DFT results

1. Cd₆Ag₂Ga (P-3m1, No. 164): PBEsol density of states N(E) averaged over approximately E_F ± 0.2 eV 0.286 states/eV per atom
2. Al₂GaSb₂As (I4mm, No. 107): r²SCAN R at 589 nm 61.21 %, real part of the complex refractive index at 589 nm 4.349, optical constant k at λ = 589 nm 4.029, real part of the complex refractive index at 193 nm 0.873, optical constant k at λ = 193 nm 2.493
3. FeCoPd2 (Pmmm): SevenNet-l3i5 (machine-learned potential) Voigt–Reuss–Hill shear modulus 88.15 GPa, Hill-averaged Young's modulus 228.3 GPa, Poisson's ratio from the Hill-averaged bulk and shear moduli 0.295, longitudinal wave velocity of the polycrystalline aggregate 5.467 km/s, polycrystalline shear wave velocity 2.949 km/s, Debye temperature (elastic) 412.4 K
4. Bi₄S₃Te₃ (Cm, No. 8), +3% biaxial (0001) strain at constant perpendicular cell length: r2SCAN+D3(BJ) theoretical direct band gap 0.528 eV; vs expt.: unstrained Bi2Te1.5S1.5 (alloy, R-3m): band gap 0.2 eV (ARPES at 10-80 K)
5. WSSe (P3m1, No. 156), P3m1 ordering, 33% unlike pairs: HSE06+D3 energy measured from that of the P3m1 ordering with an unlike-pair fraction of 13% -0.493 meV/atom
6. CrHfF₆ (I4/mmm, No. 139): HSE06 theoretical bandgap energy 3.3 eV
7. TlAu₂Sb (P4/mmm, No. 123): SevenNet-l3i5 (machine-learned potential) softest optical mode frequency at q = 0 (negative if unstable) 12.96 cm-1
8. RhTeBr (C2/m, No. 12): DSH theoretical direct band gap 1.628 eV
9. InNiGaF₆ (P312, No. 149): HISS bulk modulus B 40 GPa
10. HfVSb (I4/mmm, No. 139): PET-MAD-S 1.6 (machine-learned potential) bulk modulus B 115 GPa
11. PbGeIn₂F₁₀ (C2, No. 5): DSH theoretical direct band gap 6.638 eV
12. Nb₆GaAl (P-6m2, No. 187): r²SCAN E_form -0.1 eV/atom
13. Sc₅Bi₄Se (I4/m, No. 87): PBEsol density of states N(E) averaged over approximately E_F ± 0.2 eV 0.338 states/eV per atom
14. CsRbPdSi₂ (P3m1, No. 156): LDA m_e* 0.24 m_e
15. Ag4Sn (C2/m), +3.6% biaxial strain in the (100) plane: HSE06 density of states N(E) averaged over approximately E_F ± 0.2 eV 0.219 states/eV per atom
16. BaIrSn (P4/nmm, No. 129), at the lattice parameters of BaIrGe: BLYP theoretical bandgap energy 0.0 eV
17. LiH₃O₂ (C2/m, No. 12), ε_biax = +0.75% in the (001) plane: rev-vdW-DF2 E_strain 0.015 meV/atom, mean in-plane normal stress in the tension-positive convention 0.418 GPa
18. AlB₅N₆ (P3m1, No. 156), -3.6% biaxial (10-10) strain at constant perpendicular cell length: PBEsol E_strain 55.29 meV/atom, mean in-plane normal stress in the tension-positive convention -38.78 GPa
19. K₂Na₂PoSe (P4/nmm, No. 129): PET-MAD-S 1.6+D3(BJ) (machine-learned potential) Voigt–Reuss–Hill shear modulus 9.82 GPa, Hill-averaged Young's modulus 25.35 GPa, elastic stiffness constant C11 38.11 GPa, elastic stiffness constant C12 5.91 GPa, elastic stiffness constant C13 15.94 GPa, elastic stiffness constant C33 30.08 GPa
20. MnIr₂ (Cmcm, No. 63): MS1 (remark: not the ground state; doubtful) density of states N(E) averaged over approximately E_F ± 0.2 eV 0.946 states/eV per atom
21. Pd₆AgAl₂ (Fmmm, No. 69), at the lattice parameters of Pd₆CuAl₂: HSE12 theoretical bandgap energy 0.0 eV
22. HgCoC₄N₄Se₄ (I-4, No. 82): HSE06 net spin moment 0.2 μB per atom
23. RhCoAl2 (Pm-3m): PBEsol atomic volume 12 Å³/atom
24. Rb₄HClBr₂ (P2/m, No. 10): r2SCAN-L (remark: doubtful) hole effective mass (harmonic mean over directions) 4.935 m_e